First-principles data

crystal  symmetry  case  functional  remark  result  observed
CoPS(100) surface  Pca21  slab thickness = 10.7 Å  PBEsol  -  mean distance to the nearest neighbour 2.157 Å; distance between the film's outermost nuclei 9.241 Å; shortest distance between two atoms 2.109 Å  -
MoW2Ta3(11-20) surface  P3m1  slab thickness = 9.1 Å  r2SCAN  -  work function 4.79 eV  -
Ti3SiC  Pnma  -  r²SCAN+D3(BJ)-ATM  -  energy of formation -0.93 eV per atom  -
La4Pt2AuPb  Pmm2  -  PET-OMAD-S (machine-learned potential)  -  volume 27.0 Å³ per atom  -
VTaGe  Imma  -  PBEsol  -  elastic Debye temperature 387.2 K  -
alpha-PbO2-type GeO2  Pbcn  B substituting for Ge, 1 in 8  r2SCAN  -  substitution energy 2.29 eV  -
Ni2TaTiSi2  Amm2  Va_{Si}^0 (10-fold site), 24-atom host supercell  PBEsol  -  density of states within about 0.4 eV of the Fermi level 0.668 states/eV per atom  -
Ni4MgO8  R-3m  N_{O} (3-fold site), dopant: N, 12.5%  AM05  -  net spin moment of the cell 1 μB; largest spin moment on one atom 0.759 μB  -
Ruddlesden-Popper ZrBa2O4  -  -  r²SCAN+D3(BJ)-ATM  -  volume 16.8 Å³ per atom  volume = 17.16 Å³/atom (diffraction)
ZnAuPd2  P4/mmm  Hg_{Au}, 1 in every 8 substituted  SG4  -  substitution energy -0.37 eV  -
BiLa2Te(101) surface  I41/amd  slab thickness = 11.6 Å  HSE06  -  work function 3.20 eV  -
Ni3Sb2As2  P21/c  Ag_{Ni} (8-fold site), 1 in every 12 substituted  TM  doubtful: it includes the strain energy of another functional's geometry  substitution energy 1.71 eV  -
SnNiBaGe2  I4mm  Ag_{Ni}, 1 in every 5 substituted  HSE06  -  substitution energy 0.25 eV  -
GaNiNa2F7  Imma  Cd_{Na} (site 1 of 2), 1 in every 8 substituted  r2SCAN  not the ground state  substitution energy 4.00 eV  -
CuAuCa2  P4/mmm  Va_{Ca}^0, 32-atom host supercell  HSEsol  -  density of states within about 0.4 eV of the Fermi level 0.536 states/eV per atom  -
In2AuPd8(001) surface  Immm  slab thickness = 6.0 Å  HSE06  -  work function 4.59 eV  -
NpO2F2  R-3m  sheet, 3 layers  rVV10  -  ionization potential 7.41 eV  -
Al2ZnAu2La  P-3m1  -  r²SCAN+SOC  -  computed band gap 0.00 eV  -
Hf5S2Se6Te2  P3m1  Va_{Se}^0 (site 1 of 6), pure-element reservoirs, 45-atom supercell  SevenNet-0 (machine-learned potential)  doubtful: it includes the strain energy of another functional's geometry  defect formation energy 2.89 eV  -
double perovskite WCoSr2O6  I4/m  -  PBEsol  not the ground state  computed band gap 0.00 eV  -
ordered Mg0.25Zn0.75O(010) surface  Cmcm  slab thickness = 7.8 Å  r2SCAN  -  ionization potential 5.09 eV  -
ScInN2  P3m1  -  r²SCANh  -  computed band gap 2.48 eV  -
ZrAuGa  -  (110) film, about 13 Å thick, with Al for the outermost Ga  HSE06  -  computed band gap 0.00 eV  -
Cu3SrGe2(100) surface  C2/m  slab thickness = 21.3 Å  HSE06  -  work function 3.85 eV  -
ordered InP0.5Sb0.5(100) surface  C2  slab thickness = 4.4 Å  r²SCAN+D3(BJ)-ATM+SOC  -  computed smallest direct gap 1.764 eV  -
Al6Co3RhRu2  Pm  Va_{Co}^0 (site 1 of 3), 36-atom host supercell  r2SCAN  -  density of states within about 0.4 eV of the Fermi level 0.350 states/eV per atom  -
Pt3Al  I4/mcm  Ga substituting for Al, 1 in 8  LDA  doubtful: it includes the strain energy of another functional's geometry  substitution energy 1.04 eV  -
InYSe2  R-3m  Hf_{Y}, 1 in every 7 substituted  HSE06  -  computed widest gap near the Fermi level 0.990 eV; computed gap between filled and empty levels 0.000 eV; net spin moment of the cell 1 μB; largest spin moment on one atom 0.217 μB  -
stannite Cu2CdSiTe4  I-42m  Cr substituting for Cd, 1 in 4  HSE06  doubtful  computed widest gap near the Fermi level 0.655 eV  -
Pd3Pt3Mo(0001) surface  P63/m  slab thickness = 9.0 Å  r2SCAN  -  surface energy 1.83 J/m²  -
Cu2PdPt(110) surface  Fm-3m  slab thickness = 6.3 Å  r²SCAN+SOC  doubtful  density of states within about 0.2 eV of the Fermi level 1.116 states/eV per atom  -
diamond (C)  -  (111) slab, 4.1 Å layer with hydrogen surface passivation  optB88-vdW  -  ionization potential 4.40 eV  -